Formula  Symmetry  System  Theory  Remark  Calculated E_g (direct) [eV]  expt.
2H-MoTe2  P63/mmc  -  GGA-PBE  -  1.013  smallest direct gap = 1.03 eV (room-temperature photoluminescence)
zinc-blende CuCl  F-43m  -  GGA-PBEsol  -  0.550  band gap = 3.4 eV (direct)
Br2SSr2  Ibam  cell parameters taken from Sr2SI2  DFT-LDA  doubtful: it relaxed to a cell whose proportions differ from the given one's by over 8%  1.595  -
FeSi-type RuSi  P213  +1.5% uniaxial strain along [111]  rSCAN  -  0.372  unstrained RuSi (P213): band gap = 0.26 eV (electrical transport)
InN3ScY  P3m1  -  GW (G0W0 from PBE)  -  2.961  -
ordered PbSnS1.2Te0.8  Cm  (100)-plane biaxial strain: +2.4%  GGA-PBE  doubtful: the gap is so narrow that the bands may be crossed or inverted  0.109  -
HfSiO4  Pmc21  -  HSE06@PBE  -  6.705  -
AlB2N3  Cm  +1.2% [010]/[100] shear strain  HSE06@PBE  -  4.620  -
Cs6S6SnZn  Cm  -  GGA-PBEsol  -  1.951  -
Ag2Cu2OS  Cmm2  under uniaxial strain of -3% in the [100] direction  GGA-PBE  -  0.523  -
AlInO6ScY  R3  -  HSE06 hybrid DFT  -  5.461  -
Ba3O9SnTi2  Cmmm  under an applied pressure of 10 GPa  GGA-PBE  -  2.505  -
Cl2P2PtZr  Pm  -  HSE06@PBE  -  0.533  -
Pb2ZrTiO6  P4/mmm  -  DFT-LDA  -  1.498  -
rutile germanium(IV) oxide  P42/mnm  -  HSE06 hybrid DFT  -  3.544  band gap = 4.68 eV (rutile, 10 K, optical absorption)
rock salt cadmium monosulfide  Fm-3m  -  HSE06@PBE  -  2.487  CdS (wurtzite, P63mc): band gap = 2.5 eV (bulk)
ScB7N8  Amm2  -  GLLB-SC  -  4.148  -
BiSbTe3  -  freestanding sheet, biaxially strained in plane by +3%  r2SCAN+D4  -  1.143  -
lead(II) hydride  Pnma  -  PBE0@PBE  -  2.182  -
CuAu-I ordered InGaAs2  P-4m2  -  HSE06 hybrid DFT  -  0.712  Ga0.5In0.5As (alloy, F-43m): band gap = 0.72 eV (polycrystal, 300 K, direct, n = 5e16 to 2.5e18 cm-3, photoconductivity)
ordered AlP0.75As0.25  Amm2  (001)-plane biaxial strain: -2.4%  DFT-LDA  -  1.310  -
W2Mo2S7Se  Pm  -  HSE06@PBE  -  1.870  -
ordered W0.5Mo0.5Te2  -  freestanding sheet  GGA-PBE  -  1.063  -
emplectite BiCuS2  -  (001)-plane biaxial strain: +3.6%  HSE03  -  1.085  unstrained BiCuS2 (Pnma): band gap = 1.65 eV (approximate value)
ordered GeS0.25Se0.5Te0.25  Pm  under uniaxial strain of -1% in the [100] direction  rev-vdW-DF2  -  0.655  -
ordered Zr0.25Hf0.75S2  -  freestanding sheet, cell parameters taken from ZrPb3S8  HSE06 hybrid DFT  -  2.467  -
HgPbS2  R3m  under an applied pressure of 3 GPa  HSE06@PBE  -  1.788  -
ordered Sn0.5Ge0.5Se0.5Te0.5  -  freestanding sheet, ε_xx = +1.6%, other strain components zero, x ∥ shortest lattice vector  DFT-LDA  -  0.747  -
Al4Se3S  P3m1  -  HSE06@PBE  -  3.061  -
cubic barium metatitanate  -  +2.4% (001) biaxial strain, out-of-plane dimension fixed  HSE06 hybrid DFT  -  3.032  unstrained BaTiO3 (Pm-3m): band gap = 3.41 eV (thermal gap from high-temperature equilibrium conductivity (above 600 C), conductivity minimum vs PO2)
titanium(II) bromide  -  freestanding sheet, cell parameters taken from ZrBr2  r2SCAN meta-GGA  -  0.367  -
Ca2H6Os  Fm-3m  (110)-plane biaxial strain: -1%  HSE06 hybrid DFT  -  4.082  -